First-principles data

DFT (r2SCAN) run on potassium plumbate (K2PbO3) (Cmc21, orthorhombic) (remark: without LO-TO splitting) finished: top zone-centre optical mode = 595 1/cm
DFT (r2SCAN) run on Ca6Ti5GeO18 (P21/c, monoclinic) finished: density = 4.23 g cm⁻³, energy above the lowest-energy combination of other phases = 5 meV/atom, cohesive energy Ec = 6.32 eV per atom
HSE06+D3 run on clinocervantite (diantimony tetroxide) finished: calculated minimum direct energy gap = 3.80 eV, density = 6.87 g cm⁻³, energy above the lowest-energy combination of other phases = -94 meV/atom [experimental value: SbO2 (phase not stated): density 6.64 g/cm³ (artificial, from specific gravity); SbO2 (Pna21): band gap 3.26 eV (powder, UV-vis absorption at room temperature)]
r2SCAN, static, by perturbation theory run on In2GaAl5As8 (P-42m, tetragonal) finished: powder average of the second-order non-linear coefficient d at zero frequency = 39.83 pm/V, maximum static SHG coefficient for parallel polarizations = 54.42 pm/V
DFT-PBEsol run on KMoO3 (Pm-3m, cubic), wavelength: 633, thickness: 10 finished: minimum ħω_p over polarizations = 5.12 eV, middle principal plasma frequency normalised by the highest = 1, width of the transparency window above the lowest plasmon = 1.01 eV, reflectance at 633 nm = 67 %, −ε′/ε″ (633 nm) = 2.35, CIE L* = 40
time-dependent LDA run on CsLiS (P4/nmm, tetragonal) finished: main peak position of the TDDFT energy-loss function = 20.8 eV
hybrid DFT (HSE06) run on IrSbSe (Pmn21, orthorhombic) finished: calculated energy gap = 0.81 eV
DFT (r2SCAN) run on NaMg3In4 (P4/mmm, tetragonal) finished: magnetic moment per atom = 0.00 μ_B/atom
DFT-PBE run on PtGe2 (Pa-3) finished: volume = 19.1 A^3/atom [experimental value: PtGe2 (Pnnm): volume 17.39 Å³/atom (diffraction)]
hybrid DFT (HSE06) run on ordered Sc0.5Al0.5N (P3m1, trigonal) finished: calculated minimum direct energy gap = 4.52 eV
DFT (r2SCAN) run on Li2MgPb (F-43m, cubic) finished: density = 5.03 g cm⁻³, energy above the lowest-energy combination of other phases = -28 meV/atom, cohesive energy Ec = 2.26 eV per atom, N(EF) = 0.08 per eV per atom
r2SCAN+rVV10 run on Sr3Mn4Hg2P6 (C2/m) finished: formation energy = -0.82 eV per atom
r2SCAN+rVV10 run on K4ZnP2 (R-3m) finished: formation energy = -0.52 eV per atom
r2SCAN+U run on MnF4 (P43212) finished: formation energy = -2.41 eV per atom [experimental value: MnF4 (phase not stated): formation enthalpy -1108 kJ/mol (298 K)]
DFT (r2SCAN) run on SrGaGe (P3m1, trigonal) finished: volume = 25.0 A^3/atom
r2SCAN, from the optical spectrum run on W2BeB (Amm2, orthorhombic) finished: plasma frequency of the conduction electrons = 6.07 eV